Sc<sub>5</sub>Al<sub>2</sub>N<sub>7</sub> (scandium aluminum nitride) (space group R-3m), (0001)-plane biaxial strain: +1% / HSE06 / calculated band gap 1.31 eV
Ca2Sn3Zn (space group P1) / PBEsol / calculated band gap 0.00 eV
Zr2AlO (space group P63/mmc) / SCAN / calculated band gap 0.00 eV
K<sub>4</sub>H<sub>2</sub>ClBr (space group P2/m), at 6 gigapascals / HSE06 / calculated band gap 5.36 eV
Nb-Pt compound NbPt<sub>2</sub> (space group I4/mmm) / HISS+SOC / calculated band gap 0.00 eV
Si<sub>2</sub>S<sub>3</sub>O (space group C2) / PBEsol / calculated band gap 3.20 eV
B2 CaTe / r²SCAN / calculated band gap 0.25 eV [expt.: CaTe (Fm-3m): optical gap = 4.1 eV]
AgZn2AlSeS3 (space group Cm) / evGW0@PBEsol / calculated band gap 2.95 eV